AlBiTeO6 (space group P312) by AFQMC on cohesion (with the RPA's size correction) -> cohesive energy by AFQMC 4.608 eV per atom, share of the cohesive energy that comes from correlation 51 %
In4GeS3 (space group I4/mmm) by r2SCAN -> shear modulus 34 GPa, Young's modulus 88 GPa
Ti3C2S (space group P63/mmc) by r2SCAN -> shear modulus 155 GPa, Young's modulus 373 GPa
ZnCa2N2 (space group I4/mmm) by AFQMC on cohesion (against r2SCAN) -> correction by AFQMC to the cohesive energy -0.19 eV per atom
RhPS (space group P2_13) by r2SCAN+rVV10 -> density 6.11 g/cm³, energy above competing phases 17 meV/atom, cohesive energy 5.02 eV/atom; vs measured: RhPS (pyrite type): density 6.14 g/cm³ (298 K, X-ray density)
Al6MoNb (space group P4/mmm), (113)-oriented surface by r2SCAN -> surface energy 1.8 J/m2
NiHo6Se5 (space group C2/m) by r2SCAN -> bulk modulus 68 GPa
AlGeTe3 (space group P-31m) by HSE06 -> calculated least direct gap 1.78 eV
Al4NiEr (space group Cmcm) by r2SCAN+DMFT at 600 K with a fixed double counting, paramagnetic (remark: 4f levels left out; 4f moments left out) -> paramagnet's gap by DMFT 0.0 eV, mass enhancement by DMFT 1.00, electronic heat capacity coefficient γ by DMFT, per formula unit 3.9 mJ/(mol K²), largest instantaneous local moment along one axis by DMFT 0.91 μB, paramagnet's largest lasting local moment along one axis by DMFT 0.00 μB
stannite ZnCu2SiTe4 (space group I-42m) by HSE06 -> calculated band gap 1.0 eV; vs measured: band gap 1.47 eV (stannite, 300 K, direct)
InAlSb2 (space group P-4m2) by HSE06 -> energy of formation -0.2 eV/atom
Y2BC2 (space group I4/mmm), (001)-oriented surface by r2SCAN -> surface energy 1.7 J/m2
LaRhGe (space group Pnma) by r2SCAN -> energy of formation -0.9 eV/atom
HfRaO3 (space group Pm-3m) by r2SCAN -> energy of formation -3.6 eV/atom
CdMgSeS (space group P3m1) by r2SCAN+rVV10 -> volume 25 Å³/atom
LaPdAu (space group Cmcm), (131) surface by r2SCAN -> work function 3.2 eV
RuMg2O4 (space group P4_122), u: 6.0, double counting: following, bands: r2scan, kelvin: 600 by r2SCAN+DMFT at 600 K with U = 6 eV, paramagnetic -> paramagnet's gap by DMFT 0.0 eV, paramagnet's largest lasting local moment along one axis by DMFT 1.59 μB, largest instantaneous local moment along one axis by DMFT 2.02 μB
akimotoite (MgSiO3) by r2SCAN -> shear modulus 134 GPa, Young's modulus 333 GPa; vs measured: shear modulus 132 GPa (single crystal, Brillouin spectroscopy at room conditions); MgSiO3 (phase not stated): Young's modulus 90 GPa (ceramic)
Pb2Pt3Se2 (space group R-3m) by r2SCAN+rVV10 -> density 12.46 g/cm³, energy above competing phases 65 meV/atom, cohesive energy 4.61 eV/atom, states at Fermi level 0.27 per eV per atom
LiP (space group P2_1/c), (100)-oriented surface by r2SCAN -> surface energy 0.3 J/m2
KCuZnTe2 (space group Cm) by r2SCAN+rVV10 -> calculated band gap 1.5 eV
Ruddlesden–Popper V2Sr3O7 by r2SCAN -> density 5.33 g/cm³, energy above competing phases -1 meV/atom, cohesive energy 5.93 eV/atom, states at Fermi level 0.22 per eV per atom
BaVF6 (space group P-1) by r2SCAN+U -> energy of formation -3.6 eV/atom
Ti6C3O2 (space group C2/m) by r2SCAN -> shear modulus 137 GPa, Young's modulus 337 GPa
Ir4Y3Ge13 (space group Pm-3n), (211)-oriented surface by r2SCAN -> surface energy 1.1 J/m2
BaSb2O6 (space group P-31m) by r2SCAN -> density 5.56 g/cm³, energy above competing phases -155 meV/atom, cohesive energy 4.76 eV/atom
CrLiSi2O6 (space group C2/c) by r2SCAN+U -> bulk modulus 136 GPa
CdBa2As2 (space group Cmc2_1) by HSE06, with r2SCAN's spin-orbit correction -> calculated band gap in the cell 1.14 eV
PbTi2O6 (space group C2/m) by the RPA on the bulk modulus (on r2SCAN's orbitals) -> bulk modulus by the RPA 165 GPa
BeZn4S5 (space group I-4), (120)-oriented surface by r2SCAN -> surface energy 0.6 J/m2
Rb2HgSnSe4 (space group I-42m) by r2SCAN -> density 5.36 g/cm³, energy above competing phases -9 meV/atom, cohesive energy 2.79 eV/atom
BaAs2 (space group Pc), (021)-oriented surface by r2SCAN (remark: may be polar) -> surface energy 0.5 J/m2